Computed values

r2SCAN+rVV10 run on BiSbSeTe2 [P2/m], sheet, 1 layer finished: ionization potential = 5.31 eV
GGA-PBE run on Cs2HfS3 [P21/m], (010) surface, 7.7 Å film finished: ionization potential = 4.29 eV
r2SCAN+D4 run on gamma-GaSe [R3m], sheet, 1 layer finished: ionization potential = 6.06 eV [measured: GaSe (P-6m2): ionisation energy = 5.4 eV (ultraviolet photoemission in ultrahigh vacuum)]
GGA-PBEsol run on Ga2Se3 [P6122], (0001) surface, 6.4 Å film finished: ionization potential = 5.72 eV
HSE06@PBE run on 1T-HfS2 [P-3m1], sheet, 2 layers finished: ionization potential = 6.86 eV
PBE+D3 run on rutile GeO2 [P42/mnm], (100) surface, 6.6 Å film finished: ionization potential = 8.42 eV
vdW-DF-C09 run on ordered AlP₀.₅As₀.₅ [#156], (112̄0) face, 11.9 Å thick film finished: ionization potential = 5.42 eV
GGA-PBE run on Zn₃SO₂ [#36], (110) face, 5.2 Å thick film finished: ionization potential = 6.27 eV